| Crystal | Symmetry | System | Functional | Remark | Result | experiment |
|---|---|---|---|---|---|---|
| Co2RhIr | I-4m2 | - | HSE06 | - | density of states within about 0.2 eV of the Fermi energy 0.635 states/eV per atom; degree of spin polarisation around E_F 5.80 %; maximum local spin moment 2.276 Bohr magnetons | - |
| Fe2Gd | Fd-3m | neutral Gd-site vacancy, 24-atom cell | PBEsol | - | average displacement of first-nearest-neighbor atoms away from the defect site -0.041 angstrom; largest displacement of a host atom 0.496 angstrom | - |
| Al2Zn3Pd2 | C2/m | (1 0 0)-oriented surface, 8.7 Å film | r2SCAN | - | specific surface energy 1.51 J m-2 | - |
| Cu2ScSi | Cmcm | - | r2SCAN | - | a-axis length 3.845 angstrom; cell parameter along the b axis 9.475 angstrom; c lattice constant 6.362 angstrom; ρ_calc 5.735 g/cc; ⟨d_NN⟩ 2.488 angstrom; minimum interatomic distance 2.410 angstrom | - |
| HfYSb | P4/nmm | neutral Y-on-Hf antisite, 24-atom cell, from the pure elements | PET-OMAD-S (machine-learned potential) | - | formation energy E_f 0.02 eV | - |
| Sn2Zn2Sr3 | Immm | neutral Sr-site vacancy (12-fold site), 35-atom cell, from the pure elements | HSE06 | doubtful: it includes the strain energy of another functional's geometry | formation energy E_f 3.08 eV | - |
| BaSrZnAs2 | Cmc21 | neutral Sr-on-Ba antisite, 30-atom cell | PBEsol | - | calculated largest energy gap near the Fermi level 0.430 eV; calculated HOMO-LUMO gap 0.430 eV | - |
| ReSeTe | P-1 | sheet, 1 layer | HSE06+D3 | - | ⟨d_NN⟩ 2.515 angstrom; vertical distance between the top and bottom atoms 3.743 angstrom; a-axis length 6.762 angstrom; cell parameter along the b axis 6.954 angstrom | - |
| Ti5Co4Al | P4/mmm | (110) surface, 8.1 Å film | MACE-MPA-0 (machine-learned potential) | - | specific surface energy 1.79 J m-2 | - |
| VSnPtSe6 | Cm | sheet, 2 layers | rVV10 | - | density of states within about 0.2 eV of the Fermi energy 0.368 states/eV per atom; degree of spin polarisation around E_F 70.70 %; maximum local spin moment 1.187 Bohr magnetons | - |
| PbRa2TeO6 | Fm-3m | (1 1 0)-oriented surface, 12.3 Å film | HSE06 | - | calculated direct band gap 3.067 eV | - |
| Sn2TaBa3O9 | P4/mmm | neutral Ba-site vacancy (site 1 of 2), 30-atom cell, from the pure elements | PBEsol | - | formation energy E_f 3.76 eV | - |
| RhKCs2Cl6 | Fm-3m | (1 1 0)-oriented surface, 7.4 Å film | LDA | - | calculated direct band gap 1.530 eV | - |
| BiCdSb | P1 | neutral Cd-site vacancy (site 2 of 2), 36-atom cell, from the pure elements | PET-OMat-S (machine-learned potential) | doubtful: it relaxed to a cell whose proportions differ from the given one's by over 8% | formation energy E_f 0.45 eV | - |
| Cr2W3 | P4/mmm | (1 1 0)-oriented surface, 8.6 Å film | r2SCAN | - | specific surface energy 3.49 J m-2 | - |
| Pb3O4 | Pbam | Pb-site As (site 1 of 2), 1 in 12 | rev-vdW-DF2 | doubtful: it includes the strain energy of another functional's geometry | energy of substitution -0.33 eV | - |
| Zr2C | R-3m | (10-11)-oriented surface, 11.3 Å film | r2SCAN | - | calculated band-gap energy 0.00 eV | - |
| RuSe2 | C2/m | - | r2SCAN+D3(BJ) | - | atomic volume 19.8 Å^3/atom | RuSe2 (Pa-3): volume 17.41 Å³/atom (diffraction) |
| ordered Mg0.25Cd0.25Hg0.5Te0.375Se0.625 | I4mm | - | PBEsol | - | density of states within about 0.4 eV of the Fermi energy 0.381 states/eV per atom | - |
| La2Mg3Ba | P4/mmm | - | r2SCAN | - | heat of formation -0.09 eV atom⁻¹ | - |
| TaTiSi | P31m | Si-site As (6-fold site), 1 in 9 | PET-OMat-S (machine-learned potential) | - | energy of substitution -0.11 eV | - |
| AlNbHf2 | Cmcm | - | HSEsol | - | density of states within about 0.2 eV of the Fermi energy 0.577 states/eV per atom | - |
| delafossite InAgO2 | - | In-site vanadium, 1 in 7 | HSE06 | doubtful | calculated largest energy gap near the Fermi level 1.312 eV | undoped InAgO2 (α, delafossite, R-3m): band gap 1.92 eV |
| AuAgSrSiTe3Se | P1 | - | SG4 | - | atomic volume 28.1 Å^3/atom | - |
| AgCl | P42/mnm | (1 1 0)-oriented surface, 12.5 Å film | HSE06 | doubtful: the cells may differ in a second way, such as a distortion that only some of them made, so their differences needn't come from the stated change | E_vac − E_CBM 4.45 eV | AgCl (Fm-3m): electron affinity 3 eV |
| Rh2LaB2N | I4/mmm | neutral La-site vacancy, 30-atom cell | SG4 | - | density of states within about 0.4 eV of the Fermi energy 0.239 states/eV per atom | - |
| PoBiBr | P3m1 | two-dimensional structure, 2 layers | HSE06+D3(BJ) | doubtful | ionization potential (IP) 4.53 eV | - |
| Sn2O3 | C2/m | two-dimensional structure, 1 layer | HSE06+D3(BJ) | - | E_vac − E_CBM 3.02 eV | - |
| σ-Ni2P2O7 | P21/c | (010) surface, 9.8 Å film | r2SCAN | not the ground state | total magnetic moment per atom 0.36 μB per atom | - |
| Ag5Cu4 | I4/mmm | (101) surface, 11.3 Å film | HSE06 | doubtful: it includes the strain energy of another functional's geometry | specific surface energy 1.03 J m-2 | - |
| InCuAgMg | F-43m | (1 1 0)-oriented surface, 9.2 Å film | HSE06 | doubtful: it includes the strain energy of another functional's geometry | specific surface energy 0.79 J m-2 | - |
| Zr3MnAl3Si2 | P-62m | (10-10) surface, 5.7 Å film | r2SCAN | - | electron work function 3.56 eV | - |